- zinc-blende aluminium antimonide: rSCAN bulk modulus 56 GPa; vs expt.: bulk modulus = 58 GPa (zincblende)
- titanium aluminium carbide 312 MAX phase: MACE-MPA-0 (machine-learned potential) bulk modulus 141 GPa; vs expt.: bulk modulus = 165 GPa (295 K)
- BAlAs2 (P-4m2): GGA-PBEsol bulk modulus 96 GPa
- Ta2Zn2O7 (Fd-3m): GGA-PBEsol bulk modulus 149 GPa
- AuCaAs (P63/mmc): SevenNet-0 (machine-learned potential) bulk modulus 57 GPa
- AuAgTe (Cmcm): PET-OMat-S (machine-learned potential) (remark: doubtful: it relaxed to a cell whose proportions differ from the given one's by over 8%) bulk modulus 33 GPa
- elemental antimony (Sb) (P63/mmc): GGA-PBE bulk modulus 51 GPa; vs expt.: Sb (R-3m): bulk modulus = 38.3 GPa (298 K)
- AlGa2YN4 (P-42m): SevenNet-l3i5 (machine-learned potential) bulk modulus 154 GPa
- CoRuMoTa (Pmmm): PET-OMat-S (machine-learned potential) bulk modulus 240 GPa
- fcc copper: AM05 bulk modulus 172 GPa; vs expt.: bulk modulus = 137.8 GPa
- CdCaAsI (Pmm2): PET-MAD-S 1.6 (machine-learned potential) bulk modulus 23 GPa
- ordered NiGe0.25Si0.75 (Pm): PET-OMat-S (machine-learned potential) bulk modulus 156 GPa
- Ag2AuRu (Pmm2): PET-OMat-S (machine-learned potential) bulk modulus 136 GPa
- Hg4Mg2S3Se3 (P3m1): PET-MAD-S 1.6 (machine-learned potential) bulk modulus 50 GPa
- CuCdSSe (Pmm2): GGA-PBE bulk modulus 58 GPa
- ordered Hg0.25Mg0.75S0.5Se0.5 (P3m1): GGA-PBEsol bulk modulus 53 GPa
- ordered AuAl0.25Ga0.75O2 (P-3m1): MACE-MPA-0 (machine-learned potential) bulk modulus 141 GPa
- In2NiCo (P4/mmm): GGA-PBEsol bulk modulus 143 GPa
- CrMoN2 (Pmm2): MACE-MPA-0 (machine-learned potential) bulk modulus 346 GPa
- Cd6S5Te (P3m1): PET-OMat-S (machine-learned potential) bulk modulus 49 GPa
- rock-salt tantalum(IV) carbide: GGA-PBE bulk modulus 328 GPa; vs expt.: bulk modulus = 330 GPa (298 K, isothermal)
- HfSiC2 (P3m1): GGA-PBE bulk modulus 168 GPa
- AlRhCu2 (P4/mmm): SevenNet-l3i5 (machine-learned potential) bulk modulus 156 GPa
- α-quartz SiO2 (P3221): LDA (remark: doubtful: the cell is unstable against strain in DFT) bulk modulus 50 GPa; vs expt.: bulk modulus = 37.8 GPa (295 K, Voigt-Reuss-Hill average of measured elastic constants)
- Ge5C3 (P3m1): GFN1-xTB (tight binding) bulk modulus 72 GPa
- NiCo3Fe4 (Pmm2): EAM (force field) bulk modulus 147 GPa
- rock-salt RbCl (Fm-3m): PBE+D3(BJ) bulk modulus 17 GPa; vs expt.: bulk modulus = 15.6 GPa (rocksalt, 293 K)
- HfTa2N3 (P2/m): PET-OMat-S (machine-learned potential) bulk modulus 283 GPa
- SnPbSe2 (R-3m): LDA bulk modulus 59 GPa
- cuprite red copper oxide: MACE-MPA-0 (machine-learned potential) bulk modulus 115 GPa; vs expt.: bulk modulus = 111.96 GPa (Cu2O type, adiabatic, Hill average from single-crystal elastic constants, ultrasonic pulse)
- ordered HgS0.5Se0.5 (P63mc): Stillinger-Weber (force field) bulk modulus 59 GPa
- trigermanium tetranitride (Ge3N4) (I-43d): SevenNet-l3i5 (machine-learned potential) bulk modulus 182 GPa; vs expt.: Ge3N4 (Fd-3m): bulk modulus = 322 GPa (laser ultrasonics)